First-principles data

Calculations on UIrAl (P-62m) with HSE06 hybrid DFT yield a D(E) averaged from about 0.2 eV below to about 0.2 eV above EF of 0.459 states/eV per atom, a spin polarization near the Fermi level of 5.75 % and a maximum local spin moment of 1.930 μ_B. Experiment gives it an ordered moment of 0.93 μB (for U, give or take 0.1, at a low temperature, by neutron diffraction, on a single crystal).